Calculated properties

| Crystal | Symmetry | Case | Method | Remark | Result | expt. |
|---|---|---|---|---|---|---|
| CuNb | No. 166 | - | SevenNet-0 (machine-learned potential) | - | heat of formation 0.3 eV atom⁻¹ | - |
| B27 titanium monosilicide | - | - | rev-vdW-DF2 | - | mean density of states in a window of roughly ±0.2 eV centred on EF 0.300 states/eV per atom | - |
| KLiTa2O6 | R32 | - | PBEsol | - | computed band gap Eg 2.5 eV | - |
| tetragonal barium titanium oxide | - | (100) biaxial strain, ε∥ = +1%, ε⊥ = 0 | MACE-MPA-0 (machine-learned potential) | - | strain energy 1.966 meV per atom; average of the two in-plane principal stresses (tension taken as positive) 2.264 GPa | - |
| Mn2STe | No. 187 | shear strain of +1.2% between the [11-20] and [0001] directions | PET-OMat-S (machine-learned potential) | - | strain energy 0.249 meV per atom; shear component of the stress tensor 0.336 GPa | - |
| NiIr2Ru | No. 156 | - | MACE-MPA-0 (machine-learned potential) | - | incompressibility 312 GPa | - |
| IrSrBaO4 | No. 107 | - | MACE-MPA-0 (machine-learned potential) | - | incompressibility 113 GPa | - |
| Hg3MgSe4 | No. 6 | with the lattice vectors of MgHg3S4 | PBEsol | doubtful: the gap is so narrow that the bands may be inverted | me* 0.07 m_e | - |
| hcp niobium metal | No. 194 | - | WC | - | average volume per atom 18 Å³/atom | Nb (Im-3m): volume = 17.98 Å³/atom (diffraction) |
| cubic perovskite rubidium lead triiodide | - | - | PBEsol | - | hole eff. mass (directional harmonic avg.) 0.146 m_e | - |
| 2H-SiGe | - | +1% equibiaxial strain in (0001) | PET-OMat-S (machine-learned potential) | without LO-TO splitting | maximum zone-center phonon frequency (no LO-TO splitting) 390 cm^-1 | Si0.5Ge0.5 (diamond-type random alloy, Fd-3m): highest zone-centre phonon = 490 cm⁻¹ (film, 300 K, Raman scattering) |
| SnZnPd2La2 | No. 7 | -1.2% equibiaxial strain in (100) | PET-OMAD-S (machine-learned potential) | - | strain energy 1.708 meV per atom; average of the two in-plane principal stresses (tension taken as positive) -1.033 GPa | - |